Computed values

According to r2SCAN meta-GGA, B8 Fe2 Ru18 Ti9 [P4/mbm] has a volume of 12 Å^3/atom. Measurements on it find a volume of 12.32 Å³/atom (293 K, diffraction).
According to r2SCAN meta-GGA, the (10-11) surface of Cr2 Zn1 [P-3m1] has an E_vac − EF of 3.7 eV.